At the AFQMC on cohesion (against r2SCAN+rVV10) level, tetragonal Br₄CdCu₂ (I4̄2m) shows an AFQMC correction to the cohesive energy of -0.10 eV/atom. At the r2SCAN+U level, triclinic Fe₆O₁₅Ti₄ (P1̄) shows an average volume per atom of 11 A^3/atom. According to r²SCAN, Ba2HgS3 (Pnma) has a formation energy per atom of -1.7 eV/atom. At the r²SCAN level, zinc-blende CdSe (F-43m) shows a mass density of 5.51 g/cm³, a signed distance to the hull of all other phases (positive above) of -415 meV per atom and an atomization energy per atom of 2.56 eV/atom. Experiment gives it a density of 5.674 g/cm³ (sphalerite). Experiment gives CdSe (P63mc) a cohesive energy of 2.46 eV per atom (Born-Haber cycle). According to r²SCAN, monoclinic AsZnZr₂ (P2₁/m) has a G of 77 GPa and a Young's modulus of 193 GPa. At the r²SCAN level, cubic AlFe₂Tc (Fm3̄m) shows an E(lowest collinear) − E(noncollinear) of 2.6 meV per magnetic atom, a frozen-geometry noncollinear (NCL) energy gain of 6.5 meV per magnetic atom, a noncoplanar stabilization energy relative to the most stable coplanar or collinear spin configuration of 0.0 meV per magnetic atom, an energy gain of the lowest magnetic state found (collinear or noncollinear) over the trial's own order of 2.6 meV per magnetic atom, an angle between moments on the nearest non-collinearly aligned neighbours of 69 degrees and a resultant moment per magnetic site with spin orientations relaxed of 0.00 Bohr magnetons. According to r²SCAN, a (110)-oriented tetragonal GeO₈Zr₃ surface (I4̄2m) has a surface formation energy of 1.6 J/m². According to r²SCAN, hexagonal Cu₂Ta (P6/mmm) has a magnetic moment of 0.0 μB/atom. According to r2SCAN+rVV10, tetragonal CaCu₂O₂ (I4₁/amd) has a magnetic moment of 0.0 μB/atom. According to HSE, weberite-type Ca₂O₇Sb₂ has a calculated bandgap energy of 3.8 eV. Experimentally, it has a band gap of 4.5 eV (orthorhombic, powder, UV-vis diffuse reflectance). At the PBEsol+DMFT at 600 K with a fixed double counting, paramagnetic level, hexagonal Mn₃NiZr₂ (P6₃/mmc) (double counting: fixed, bands: pbesol, kelvin: 600) shows a DMFT gap in the paramagnetic phase of 0.0 eV, a maximum persistent local moment μ_loc (one Cartesian component, paramagnetic DMFT) of 2.34 Bohr magnetons and a maximum DMFT instantaneous local moment √⟨m_z²⟩ of 2.95 Bohr magnetons. At the r²SCAN level, cubic HgPdTi₆ (Pm3̄) shows an average volume per atom of 17 A^3/atom. At the r2SCAN+rVV10 level, orthorhombic As₂InK₂Li (Cmce) shows a formation energy per atom of -0.7 eV/atom. At the r2SCAN+U level, a (211)-oriented cubic MgMo₂O₄ surface (Fd3̄m) (remark: may be polar) shows a surface formation energy of 1.9 J/m². According to r2SCAN+rVV10, rhombohedral As₂STe₂ (R3̄m) has a formation energy per atom of 0.0 eV/atom. At the r²SCAN level, tetragonal BPSi₂ (I4̄2d) shows a magnetic moment of 0.0 μB/atom. At the r2SCAN+U level, triclinic GeO₉V₃ (P1̄) shows a mass density of 3.53 g/cm³ and a signed distance to the hull of all other phases (positive above) of 39 meV per atom. At the r²SCAN level, a (001)-oriented tetragonal Pb₄Pd₁₅Sc surface (P4/mmm) shows a surface formation energy of 1.3 J/m². At the the RPA on formation and cohesion (on r2SCAN's orbitals) level, rhombohedral B₂O₆SrZr (R3̄) (remark: from hcp Zr) shows a RPA formation energy of -3.172 eV/atom. At the r²SCAN level, kappa-carbide AlCCo₃ shows a bulk modulus B of 224 GPa. At the the RPA on the spins' coupling (on r2SCAN+U's orbitals) level, Mn2FeTaO6 (R3) shows an E_AFM − E_FM (RPA) of -105 meV per magnetic atom. According to HSE, tetragonal Os₂Si₃ (P4̄c2) has a magnetic moment of 0.0 μB/atom. At the r²SCAN level, the (001) surface of ScIn3S6 (I41/amd) shows a surface formation energy of 0.2 J/m². At the r²SCAN level, the (11-23) surface of Ba3Sb2O8 (R-3m) shows a surface formation energy of 0.6 J/m². At the HSE level, rhombohedral LaNaO₂ (R3̄m) shows an average volume per atom of 16 A^3/atom. According to r²SCAN, usovite (Al₂Ba₂CaF₁₄Mg) has a bulk modulus B of 73 GPa. According to a learned potential, harmonic, on a structure that the potential relaxed and DFT didn't, cubic AlN (F4̄3m) has a frequency of the softest zone-centre optic mode with a machine-learning interatomic potential (negative when imaginary) of 669 cm-1, a MLIP highest zone-center phonon frequency without the non-analytical correction of 669 cm-1, a lowest phonon frequency at cell-doubling wavevectors from a machine-learning potential (negative if imaginary) of 237 cm-1, an imaginary soft-mode frequency from an ML potential (most negative value, 0 if none) of 0 cm-1, a maximum phonon frequency (machine-learning potential) of 955 cm-1 and an average phonon frequency from a machine-learning interatomic potential of 537 cm-1. In the lab, AlN (F-43m) shows a highest zone-centre phonon of 646 cm⁻¹ (film, infrared spectroscopic ellipsometry). At the r2SCAN+rVV10 level, rhombohedral Ga₃Se (R3̄m) shows a G of 32 GPa and a Young's modulus of 81 GPa. According to r²SCAN, NaGaS2 (I-42d) has a mass density of 2.86 g/cm³, a signed distance to the hull of all other phases (positive above) of -32 meV per atom and an atomization energy per atom of 3.59 eV/atom. According to HSE, monoclinic HO₂Y has a calculated minimum vertical gap between the valence and conduction bands of 5.87 eV. At the GGA-PBEsol level, a (111)-oriented orthorhombic Ge₂La₃Ni₂ surface (Pbcm) (nonmagnetic calculation) shows a surface formation energy of 1.1 J/m². According to r2SCAN+rVV10, a (110)-oriented monoclinic Fe₅Ge₂ surface (C2/m) has a surface formation energy of 1.7 J/m².